DFT results

ε-iron was studied in hybrid DFT (HSE06), where its cell volume per atom equals 10 Å³ per atom. In experiments on Fe (Im-3m), the volume is 11.78 Å³/atom (298 K, diffraction). Na2LaRuO6 (Fm-3m) was studied in PBEsol+DMFT, where its highest long-lived on-site d-electron moment in the paramagnetic (PM) phase equals 0.456 μ_B, its instantaneous d-shell moment (maximum over sites) equals 1.754 μ_B and its mass enhancement m*/m equals 1.248. VSnPtS6 (Cm) was studied in PBEsol+DMFT, where its highest long-lived on-site d-electron moment in the paramagnetic (PM) phase equals 1.132 μ_B, its instantaneous d-shell moment (maximum over sites) equals 1.937 μ_B and its mass enhancement m*/m equals 2.025. AlCu3In2Y3 (Ama2) was studied in MACE-MPA-0 (machine-learned potential), where its cell volume per atom equals 21 Å³ per atom. MoRh2Ta (P4/mmm) was studied in TASK, where its electronic density of states near the Fermi level (within about 0.4 eV) equals 0.649 states/eV per atom. ZnTa2O6 (zinc tantalate) (C2) (-2.4% biaxial strain in the (001) plane) was studied in hybrid DFT (HSE06), where its calculated min. direct gap equals 5.809 eV. In experiments on unstrained ZnTa2O6 (Pbcn), the band gap is 4.36 eV. La2CuO4 (Cmce) (+3% uniaxial strain along [010], other dimensions held) was studied in DFT (r2SCAN), where its mean NN distance equals 2.177 Å, its shortest O–neighbor distance in the first coordination shell equals 1.912 Å and its longest O bond length in the first coordination shell equals 2.744 Å. Within DFT (PBEsol), YCrGa5 (P4/mmm) (spins ferromagnetic) is found to have a total magnetic moment per atom of 0.3 Bohr magnetons per atom.